Simulation summary

[r²SCAN] CaNiSi3 [I4mm]: resistivity ρ at 300 K = 19 μΩ·cm
[r²SCAN] Y₃RhIn₂Al₃ [P6̄2m, no. 189]: resistivity ρ at 300 K = 26 μΩ·cm
[r²SCAN] LaZn₄Ag₂ [I4/mmm, no. 139]: resistivity ρ at 300 K = 21 μΩ·cm
[PBEsol] LaInGe [C2/m]: resistivity ρ at 300 K = 68 μΩ·cm
[r²SCAN] LaAg₄In [Cmmm, no. 65]: resistivity ρ at 300 K = 22 μΩ·cm
[r²SCAN] orthorhombic NiGe [Pnma], -1.5% uniaxial strain along [010]: resistivity ρ at 300 K = 11 μΩ·cm [measured: NiGe (Pnma): resistivity 15 μΩ cm (film)]
[PBEsol] B32 LiAl, +2.25% biaxial strain in (110), no Poisson relaxation: resistivity ρ at 300 K = 34 μΩ·cm [measured: unstrained LiAl (Fd-3m): resistivity 27 μΩ cm (295 K)]
[r²SCAN] MgZn₄ [I4/m, no. 87]: resistivity ρ at 300 K = 10 μΩ·cm
[r²SCAN] Ta₄GaSi [I422, no. 97]: resistivity ρ at 300 K = 41 μΩ·cm
[r²SCAN] CaMgZn₂Al [I4̄m2, no. 119]: resistivity ρ at 300 K = 10 μΩ·cm
[r²SCAN] Zr4SnC2As [P-6m2]: resistivity ρ at 300 K = 23 μΩ·cm
[r²SCAN] VMoAs2 [P-3m1], on the lattice of VMoP2: resistivity ρ at 300 K = 21 μΩ·cm
[r²SCAN] Ta₃W₂ [I4/mmm, no. 139]: resistivity ρ at 300 K = 10 μΩ·cm [measured: Ta0.6W0.4 (alloy, Im-3m): resistivity 31 μΩ cm (polycrystal, powder metallurgy, read from smoothed curve)]
[r²SCAN] Ti₂AgAl₃ [P3m1, no. 156]: resistivity ρ at 300 K = 52 μΩ·cm
[PBEsol] Au3Pt [I4/mmm]: resistivity ρ at 300 K = 2 μΩ·cm
[r²SCAN] Ti₆PdSn [Pm3̄, no. 200]: resistivity ρ at 300 K = 113 μΩ·cm